Computed values

| Formula | Symmetry | System | Functional | Remark | Result | experimental value |
|---|---|---|---|---|---|---|
| GeHfO3 | I4/m | at 0.5 GPa | DFT (PBEsol) | - | electron effective mass 0.46 m_e | - |
| CdMn<sub>2</sub>Te<sub>3</sub> | P3m1, trigonal | - | hybrid DFT (HSE06) | - | largest local spin magnetic moment μ<sub>spin</sub> 4.429 Bohr magnetons | - |
| ZrTiTa<sub>4</sub>Si<sub>12</sub> | P2, monoclinic | - | DFT (r2SCAN) | - | density ρ 7.544 g/cc; nearest-neighbor distance averaged over all atoms 2.563 Å; cell parameter a 4.796 Å; unit-cell edge length b 6.613 Å; lattice constant c 8.327 Å; β (conventional cell) 90.09 ° | - |
| NbW<sub>2</sub>MoSe<sub>8</sub> | Imm2, orthorhombic | - | GFN1-xTB (tight binding) | - | density of states N(E) averaged over approximately E<sub>F</sub> ± 0.4 eV 0.317 states/eV per atom | - |
| LiCaMg<sub>2</sub> | P4/mmm, tetragonal | +1.2% biaxial strain in the (001) plane | DFT (PBE) | - | cell parameter a 3.658 Å; lattice constant c 7.846 Å; density ρ 1.512 g/cc; nearest-neighbor distance averaged over all atoms 3.151 Å; smallest first-neighbour distance of calcium 3.476 Å; longest Ca bond length in the first coordination shell 3.923 Å | - |
| TiSeTe | - | atomically thin sheet | DFT (PBE) | - | density of states N(E) averaged over approximately E<sub>F</sub> ± 0.2 eV 0.429 states/eV per atom; average in-plane Young's modulus Y<sub>2D</sub> 47.23 N/m | - |
| MgS | P6<sub>3</sub>mc, hexagonal | - | PW91 | - | direction-averaged hole mass m<sub>h</sub> (harmonic mean) 0.753 m_e | - |
| KNbO3 | Pm-3m | +3% biaxial strain in the (001) plane, other dimensions held | DFT (PBEsol) | - | strain energy 30.86 meV per atom; half-trace of the in-plane stress tensor (compression negative) 12.32 GPa | - |
| Na<sub>2</sub>PbSnO<sub>4</sub> | P-6m2, hexagonal | at 5 GPa | DFT (PBE) | - | density of states N(E) averaged over approximately E<sub>F</sub> ± 0.2 eV 0.114 states/eV per atom | - |
| TiW | Cmmm, orthorhombic | +2% biaxial strain in the (010) plane | DFT (PBE) | - | lowest zone-center optical phonon frequency (negative if imaginary) 140.4 cm^-1 | - |
| Ge | I4/mmm, tetragonal | - | GFN1-xTB (tight binding) | - | elastic constant C<sub>44</sub> 29.09 GPa; Poisson's ratio (Hill) 0.319; Vickers hardness predicted by an empirical model 4.111 GPa; polycrystalline longitudinal elastic wave velocity v<sub>l</sub> 4.653 km s⁻¹; aggregate shear-wave velocity V<sub>S</sub> 2.400 km s⁻¹; Debye characteristic temperature from elastic data 271.7 K | Ge (Fd-3m): Poisson's ratio = 0.279, longitudinal speed of sound = 5.32 km/s; Ge (cubic, Fd-3m): transverse speed of sound = 3.207 km/s (0 K), Debye temperature = 366 K (300 K); Ge (diamond, Fd-3m): Knoop hardness = 800 kgf/mm², or 7.85 GPa (298 K) |
| ordered Si<sub>0.5</sub>Sn<sub>0.5</sub> | Fm-3m, cubic | - | MACE-MPA-0 (machine-learned potential) | - | volume per atom 22 A^3/atom | - |
| Mg<sub>2</sub>SnPI<sub>3</sub> | P4/mmm, tetragonal | - | SevenNet-l3i5 (machine-learned potential) | - | lowest zone-center optical phonon frequency (negative if imaginary) -141.0 cm^-1 | - |
| PbSnCTe | R3m, rhombohedral | +3% uniaxial strain along [11-20], other dimensions held | rev-vdW-DF2 | - | nearest-neighbor distance averaged over all atoms 2.409 Å; smallest first-neighbour distance of lead 2.414 Å; longest Pb bond length in the first coordination shell 2.414 Å | - |
| LaMnPS | P4/nmm, tetragonal | - | DFT (PBEsol) | - | density ρ 5.943 g/cc; nearest-neighbor distance averaged over all atoms 2.553 Å; cell parameter a 3.805 Å; lattice constant c 9.913 Å; ⟨d⟩ from the Mn site to its 4 NNs 2.300 Å | - |
| GaSc4N5 | R-3m | - | DFT (PBEsol) | - | computed band gap 0.3 eV | - |
| YSc2Al2N5 | R3m | - | PET-MAD-S 1.6+D3(BJ) (machine-learned potential) | - | volume per atom 11 A^3/atom | - |
| ScSbSeTe<sub>2</sub> | - | atomically thin sheet | DFT (PBE) | doubtful | CBM depth below vacuum 4.1 eV | - |
| ZrVTe<sub>8</sub> | P422, tetragonal | +0.5% uniaxial strain along [110] | DFT (PBEsol) | - | computed band gap 0.0 eV | - |
| WCo<sub>3</sub> | Pm-3m, cubic | - | DFT-LDA | doubtful | volume per atom 11 A^3/atom | WCo3 (P63/mmc): volume = 11.69 Å³/atom (diffraction) |
| FeSe | P6<sub>3</sub>/mmc, hexagonal | +1.5% uniaxial strain along [1-100], other dimensions held | CHGNet 0.3.0 (machine-learned potential) | - | strain energy 2.699 meV per atom; uniaxial stress (tension positive) 3.356 GPa | - |
| CdSnO<sub>2</sub> | P4mm, tetragonal | - | DFT (r2SCAN) | doubtful: it includes the strain energy of another functional's geometry | ΔE<sub>f</sub> -1.1 eV atom⁻¹ | - |
| FeNiN | P4/mmm | +1.5% biaxial strain in the (001) plane, other dimensions held | DFT (PBE) | - | nearest-neighbor distance averaged over all atoms 1.912 Å; smallest first-neighbour distance of nickel 1.862 Å; longest Ni bond length in the first coordination shell 1.862 Å | - |
| TiAl | P-6m2, hexagonal | +0.8% biaxial strain in the (11-20) plane | DFT (PBE) | - | cell parameter a 2.890 Å; lattice constant c 4.682 Å; density ρ 3.705 g/cc; nearest-neighbor distance averaged over all atoms 2.849 Å; smallest first-neighbour distance of titanium 2.849 Å; longest Ti bond length in the first coordination shell 2.890 Å | unstrained TiAl (P4/mmm): density = 3.91 g/cm³ |
| CdHgSSe | P3m1, trigonal | - | r2SCAN+D3(BJ) | - | computed band gap 0.3 eV | - |
| ordered RuGe<sub>0.75</sub>Sn<sub>0.25</sub> | R3, rhombohedral | - | MACE-MPA-0 (machine-learned potential) | - | volume per atom 15 A^3/atom | - |
| Hf<sub>5</sub>Nb<sub>3</sub>C<sub>8</sub> | P4/mmm, tetragonal | +0.75% biaxial strain in the (100) plane | DFT (PBEsol) | - | lattice constant c 18.32 Å; density ρ 11.09 g/cc; nearest-neighbor distance averaged over all atoms 2.254 Å; smallest first-neighbour distance of niobium 2.222 Å; longest Nb bond length in the first coordination shell 2.277 Å; out-of-plane strain normal to (100) -0.404 % | - |
| ordered MoS<sub>1.25</sub>Se<sub>0.75</sub> | P3m1, trigonal | +2% biaxial strain in the (0001) plane | PBE+D3(BJ) | - | cell parameter a 3.259 Å; lattice constant c 24.49 Å; density ρ 5.758 g/cc; nearest-neighbor distance averaged over all atoms 2.457 Å; smallest first-neighbour distance of molybdenum 2.416 Å; longest Mo bond length in the first coordination shell 2.531 Å | - |
| Mn2GaAlGe2 | P4mm | -0.8% biaxial strain in the (110) plane | DFT (PBEsol) | - | volume per atom 14 A^3/atom | - |
| Al₄GaInP₆ | C222 | uniaxial strain ε = -1.5% along [010] | SevenNet-l3i5 (machine-learned potential) | - | volume per atom 22 A^3/atom | - |
| In<sub>2</sub>Ga<sub>2</sub>SeTe<sub>3</sub> | Pmm2, orthorhombic | - | MACE-MPA-0 (machine-learned potential) | - | lowest zone-center optical phonon frequency (negative if imaginary) -90.05 cm^-1 | - |
| AlSb | F-43m, cubic | - | HSE06@PBE | - | computed smallest direct gap 2.362 eV | smallest direct gap = 2.22 eV (zincblende, 298 K, electroreflectance) |